First-principles data

According to DFT-r2SCAN, layered LiTiO2 (ISPIN = 1) has an atomic volume of 9.0 A^3/atom.
According to DFT-r2SCAN, Li3MnH6 in R3 has an atomic volume of 7.9 A^3/atom.
According to DFT-r2SCAN, LiCrS in F-43m has an atomic volume of 16.0 A^3/atom.
According to r²SCAN+rVV10, Li2Sr3CuP3 in P-62m, no. 189 has an atomic volume of 21.7 A^3/atom.
In experiments on LiCrS2 (P-3m1), the volume is 15.57 Å³/atom (diffraction). According to r²SCAN+rVV10, LiCrS2 in R3m has an atomic volume of 17.1 A^3/atom.
At the r²SCAN+rVV10 level, YNI in P21/c, no. 14 shows an atomic volume of 24.1 A^3/atom.
According to r²SCAN+U, Cs2MnI6 in Fm-3m, no. 225 has an atomic volume of 42.5 A^3/atom.
At the r²SCAN+rVV10 level, Pr2Mo4O15 in P-1, no. 2 shows an atomic volume of 15.3 A^3/atom.
At the DFT-PBE level, Li4SrAs2 in R-3m, no. 166 shows an atomic volume of 19.4 A^3/atom.
According to DFT-r2SCAN, Ta3Ni6Ga2 in R-3m (no spin) has an atomic volume of 13.0 A^3/atom.
Experimentally, MnSb2S4 (Pnma) has a volume of 22.45 Å³/atom (diffraction). At the r²SCAN+rVV10 level, clerite (MnSb2S4) shows an atomic volume of 22.3 A^3/atom.
At the r²SCAN+U level, CrAsO3 in Pnma, no. 62 shows an atomic volume of 10.6 A^3/atom.
At the r²SCAN+U level, NiPdF6 in Fm-3m, no. 225 shows an atomic volume of 14.6 A^3/atom.
At the DFT-r2SCAN level, Ca2VCo2Ge5 in Ibam, no. 72 (ISPIN = 1) shows an atomic volume of 16.7 A^3/atom.
At the r²SCAN+U level, LiFe2O2(BO3) in P2/m shows an atomic volume of 9.4 A^3/atom.
At the r²SCAN+rVV10 level, K2HgS2 in Pbcm shows an atomic volume of 29.7 A^3/atom.
When Na3AuS2 (R-3c) is measured, the volume is 23.31 Å³/atom (diffraction). At the DFT-PBE level, Na3AuS2 in R-3c, no. 167 shows an atomic volume of 24.0 A^3/atom.
Experimentally, Ni5Ga3 (Cmmm) has a volume of 11.92 Å³/atom (diffraction). At the DFT-r2SCAN level, Ni5Ga3 in Cmmm shows an atomic volume of 11.5 A^3/atom.
According to r²SCAN+rVV10, Li5BiS4 in R-3m, no. 166 has an atomic volume of 18.1 A^3/atom.
At the DFT-r2SCAN level, Mn2FeZn in I-4m2, no. 119 shows an atomic volume of 13.1 A^3/atom.
According to DFT-HSE06, Na2HfTeO6 in P21/c, no. 14 has an atomic volume of 11.8 A^3/atom.
At the r²SCAN+U level, FeMoO4·H2O in C2/c, no. 15 shows an atomic volume of 12.3 A^3/atom.
According to r²SCAN+U, Mn3VO6 in P1 has an atomic volume of 10.7 A^3/atom.
At the r²SCAN+U level, Hg2AlCrF5 in Cmmm, no. 65 shows an atomic volume of 17.6 A^3/atom.